How well do first-principles methods describe TlH5P2O8 (C2/c)?

Volume
- lab: 11.78 Å³/atom (diffraction)
- calculated, DFT (r2SCAN): 11.63 Å³/atom
- calculated, r2SCAN+rVV10: 11.11 Å³/atom